DFT results

Calculations on CaZn2Pb2 (space group P4/nmm) with PET-OMAD-S (machine-learned potential) (remark: without LO-TO splitting) yield a highest-frequency Γ mode without LO–TO splitting of 190 cm⁻¹.
With r2SCAN, we obtain for BiTeI (space group P63mc) (remark: doubtful: it includes the strain energy of another functional's geometry) an E_form of -0.49 eV per atom. When BiTeI (P3m1) is measured, the formation enthalpy is -0.2853 eV/atom (298 K, EMF data of Aliev and Babanly 2008).
With r2SCAN+rVV10, we obtain for CaPbZr2O6 (space group No. 25) an E_form of -3.14 eV per atom.
Calculations on In3YAl2N6 (space group Cm) with PBE yield a volume of 14.5 Å^3/atom.
Calculations on gamma-titanium aluminide (at 9 GPa) with PBE yield a lowest zone-center optical phonon frequency (negative if imaginary) of 290.3 cm⁻¹.
With LDA, we obtain for Sn3CGe2 (space group P3m1) a D_calc of 6.083 g/cm^3, an average nearest-neighbor distance of 2.393 angstrom, a unit cell dimension a of 4.018 angstrom, a c lattice constant of 10.03 angstrom and an average first-shell bond length around the Sn site of 2.462 angstrom.
With PBEsol, we obtain for Cu6TaVSe8 (space group No. 115) (+1% biaxial strain in the (001) plane) a hole eff. mass (directional harmonic avg.) of 0.585 m0, a strain energy of 1.053 meV/atom and an average of the two in-plane principal stresses (tension taken as positive) of 0.900 GPa.
With LAK, we obtain for palladium diselenide (space group No. 205) a density of electronic states g(E) within roughly 0.4 eV on either side of the Fermi level of 0.550 states/eV per atom.
With PBEsol, we obtain for ordered GaP0.375As0.625 (space group No. 3) (-2.25% uniaxial strain along [100], other dimensions held) (remark: doubtful) a CBM effective mass of 0.07 m0.
Calculations on Cs2OsBr6 (space group No. 225) with PBEsol yield a lowest zone-center optical phonon frequency (negative if imaginary) of 43.22 cm⁻¹.
With SevenNet-l3i5 (machine-learned potential), we obtain for Hf5CN4 (space group R-3m) (-1% uniaxial strain along [0001]) a strain energy of 1.062 meV/atom and a uniaxial tensile stress (negative in compression) of -2.863 GPa.
Calculations on HfSSe (space group No. 156) with LDA yield an isotropic shear modulus μ (Hill approximation) of 28.51 GPa, a Hill-averaged Young's modulus of 68.95 GPa, a second-order elastic constant C11 of 139.1 GPa, a second-order elastic constant C12 of 27.40 GPa and a second-order elastic constant C13 of 8.41 GPa.
Calculations on In3P2As (space group Imm2) with GW (G0W0 from PBE) yield a computed minimum direct band gap of 0.815 eV.
With PBEsol, we obtain for ScAl2N3 (space group No. 156) (+1% biaxial strain in the (0001) plane) a computed minimum direct band gap of 2.958 eV.
With r2SCAN, we obtain for Ir2PtPdSi4 (space group No. 6) (+0.8% biaxial strain in the (001) plane) a density of electronic states g(E) within roughly 0.2 eV on either side of the Fermi level of 0.152 states/eV per atom, a strain energy of 2.086 meV/atom and an average of the two in-plane principal stresses (tension taken as positive) of 2.812 GPa.
Calculations on CrWN2 (space group No. 25) (+1% uniaxial strain along [010]) with PBEsol yield a volume of 9.1 Å^3/atom.
With PBEsol, we obtain for scandium aluminate (space group No. 12) (-2.25% uniaxial strain along [100], other dimensions held) a computed energy gap of 4.22 eV.
Calculations on wurtzite indium nitride (space group No. 186) (+3% biaxial strain in the (0001) plane) with PBE yield a volume of 16.6 Å^3/atom. Experiment gives unstrained InN (P63mc) a volume of 15.39 Å³/atom (diffraction).
Calculations on Na (space group Im-3m) with PBEsol yield a unit cell dimension a of 4.170 angstrom, a D_calc of 1.053 g/cm^3 and an average nearest-neighbor distance of 3.611 angstrom. In the lab, Na (Im-3m) shows a = 4.29 Å (bcc, 298 K) and a density of 0.97 g/cm³ (bcc).
Calculations on cubic aluminum nitride (space group No. 216) with HSE06@PBE yield a computed energy gap of 4.62 eV. Experimentally, it has a band gap of 5.4 eV (zincblende, 0 K).
Calculations on Ag2PdO2 (space group Immm) with WC yield a volume of 13.4 Å^3/atom. Experimentally, it has a volume of 13.56 Å³/atom (diffraction).
Calculations on Ti3BC2 (space group No. 139) (at 16 GPa) with PBE yield a unit cell dimension a of 3.045 angstrom, a c lattice constant of 12.87 angstrom, a D_calc of 4.966 g/cm^3 and an average nearest-neighbor distance of 2.112 angstrom.
Calculations on a sheet of GeSnS2Se2 with PBEsol yield an E_vac − E_CBM of 5.57 eV.
Calculations on ordered Cs0.5Li0.5AuCl3 (space group No. 119) with r2SCAN yield an E_form of -1.03 eV per atom.
With PBEsol, we obtain for GaAlNSb (space group P3m1) an E_form of -0.13 eV per atom.
With WC, we obtain for Ba2LaRuO6 (space group R-3) a maximum local spin moment of 1.532 Bohr magnetons. When Ba2LaRuO6 (P-1) is measured, the ordered moment is 1.96 μB (powder, for Ru, neutron diffraction).
With LDA, we obtain for a sheet of GeCrTe3 (+1.2% biaxial strain in its plane) a CBM effective mass of 0.71 m0.
With HSE06@PBE, we obtain for ordered Ge0.5Si2.5N4 (space group No. 6) (-0.8% biaxial strain in the (010) plane) a computed energy gap of 5.60 eV.
Calculations on BaTiS2H2 (space group No. 25) (on the lattice of BaTiSe2H2) with PBE yield a hole eff. mass (directional harmonic avg.) of 0.489 m0.
Calculations on HfSi4C5 (space group No. 156) with PBE yield a CBM effective mass of 0.85 m0.
With PBEsol, we obtain for rutile-type zirconia a lowest zone-center optical phonon frequency (negative if imaginary) of 114.6 cm⁻¹, a mean electronic dielectric constant ε_∞ of 5.150, a long-wavelength index of refraction (isotropic average) of 2.269 and a birefringence (n_e − n_o) of 0.140. In experiments on ZrO2 (baddeleyite, P21/c), the size of the birefringence is 0.07 (single crystal, at 589 nm). In experiments on ZrO2 (phase not stated), the electronic permittivity is 4.8 (refractive index squared) and the refractive index is 2.19 (average index).
With rev-vdW-DF2, we obtain for manganese phosphorus trisulfide (space group No. 12) a shortest P–X distance (X in the first shell) of 2.044 angstrom and a longest center-to-vertex distance in the P coordination polyhedron of 2.210 angstrom.